delafossite YCuO$_{2}$ [R-3m, No. 166] by DFT-PBE → cell length a 3.555 Å, lattice parameter c 17.12 Å, mass density 4.902 g/cc, avg. NN distance r$_{NN}$ 1.944 Å [observed: a = 3.533, c = 17.136 Å (delafossite)]
BaAl$_{2}$SnO$_{6}$ [P4/mmm, No. 123], under 1.5 GPa pressure by DFT (r2SCAN) → cell length a 3.791 Å, lattice parameter c 7.360 Å, mass density 6.373 g/cc, avg. NN distance r$_{NN}$ 2.000 Å, average Sn-site bond length (12 nearest neighbors) 2.545 Å
Ti$_{3}$CN$_{2}$ [Immm, No. 71], under biaxial strain of +2.4% in the (010) plane by DFT (r2SCAN) → cell length a 3.090 Å, b 4.219 Å, lattice parameter c 9.295 Å, mass density 5.032 g/cc, avg. NN distance r$_{NN}$ 2.110 Å, d$_{min}$(C–first shell) 2.110 Å
ordered Hf$_{0.4}$Zr$_{0.2}$Ti$_{0.4}$N [Imm2, No. 44], under biaxial strain of +1% in the (001) plane by DFT-PBEsol → cell length a 3.141 Å, b 4.460 Å, lattice parameter c 15.46 Å, mass density 9.415 g/cc, avg. NN distance r$_{NN}$ 2.176 Å, d$_{min}$(Hf–first shell) 2.188 Å
HfZr2Ti2N5 [R-3m] by DFT-PBEsol → cell length a 3.119 Å, lattice parameter c 38.20 Å, mass density 8.154 g/cc, avg. NN distance r$_{NN}$ 2.185 Å, d$_{min}$(N–first shell) 2.141 Å, largest N–ligand distance in the first coordination shell 2.278 Å
MnSe [P63/mmc], at 8 GPa by DFT-PBEsol (remark: not the ground state) → cell length a 3.555 Å, mass density 7.360 g/cc, avg. NN distance r$_{NN}$ 2.473 Å, d$_{min}$(Se–first shell) 2.473 Å, largest Se–ligand distance in the first coordination shell 2.473 Å, ΔV/V$_{0}$ -13.95 % [observed: MnSe (NiAs type, P63/mmc) at ambient pressure: a = 3.87, c = 6.3 Å (powder, 4.2 K, neutron diffraction); MnSe (cubic, Fm-3m) at ambient pressure: density = 5.45 g/cm³ (298 K)]
Fe3Pt2Ni3 [P4mm] by DFT-PBEsol → cell length a 3.622 Å, lattice parameter c 7.356 Å, mass density 12.63 g/cc, avg. NN distance r$_{NN}$ 2.537 Å
SrHgPBr [Pmm2, No. 25], uniaxial strain ∥ [001]: +1% by DFT-PBE → cell length a 4.534 Å, b 6.103 Å, lattice parameter c 4.652 Å, mass density 5.148 g/cc, avg. NN distance r$_{NN}$ 2.804 Å, d$_{min}$(Sr–first shell) 3.078 Å
Pb$_{2}$SnSeTe$_{2}$ [Cm, No. 8], under biaxial strain of -1.5% in the (100) plane by DFT (r2SCAN) → cell length a 23.67 Å, b 4.427 Å, lattice parameter c 7.769 Å, mass density 7.468 g/cc, avg. NN distance r$_{NN}$ 3.046 Å, d$_{min}$(Se–first shell) 2.926 Å
MnBi$_{2}$Se$_{4}$ [C2/m, No. 12], under biaxial strain of -1.5% in the (001) plane by DFT-PBEsol → cell length a 12.86 Å, b 3.961 Å, lattice parameter c 15.21 Å, mass density 7.452 g/cc, avg. NN distance r$_{NN}$ 2.680 Å, d$_{min}$(Mn–first shell) 2.549 Å [observed: MnBi2Se4 (C2/m): a = 13.319, b = 4.07, c = 15.179 Å (powder, X-ray diffraction, on the paper's own axes)]
ordered Sc$_{0.25}$In$_{0.5}$Al$_{0.25}$N [Pmmm, No. 47] by DFT-PBE → cell length a 3.188 Å, b 4.583 Å, lattice parameter c 6.368 Å, mass density 6.383 g/cc, avg. NN distance r$_{NN}$ 2.224 Å
Hg$_{2}$NI [R3m, No. 160], under 2 GPa pressure by DFT-PBE → cell length a 3.970 Å, lattice parameter c 22.71 Å, mass density 8.712 g/cc, avg. NN distance r$_{NN}$ 2.391 Å, average I-site bond length (4 nearest neighbors) 3.056 Å